Computed values

| Compound | Symmetry | Case | experiment | Functional | Result |
|---|---|---|---|---|---|
| cubic BiPdS | #198 | (100) surface | - | RPBE | surface formation energy 0.3 J/m^2 |
| tetragonal ordered Mg₀.₅Zn₀.₅S | #115 | - | - | HSE | theoretical energy band gap 3.8 eV |
| NaAlSiO4 | P213 | - | volume = 14.30 Å³/atom (diffraction) | r²SCAN | V/N 14 Å^3/atom |
| cubic NaLi₂Bi | #225 | - | - | an optimally tuned hybrid (PBE-based) | tuned short-range exact-exchange admixture 43.7 %; WF spread Ω for the orbital used to tune the hybrid 3.55 Å² |